DFT results

Compound & Space group & Case & Theory & Theoretical smallest valence-to-conduction band gap at the same k-point [eV] & experiment \\
\hline
La$_{2}$CrO$_{6}$ (001) & C2/c & 16.0 Å film & HISS+SOC & 3.808 & bulk La2CrO6 (C2/c): band gap = 2.39 eV (powder, diffuse reflectance absorption edge) \\
LiC2HO2 & P-1 & (010) surface, 4.7 Å film & HSE12 & 4.966 & - \\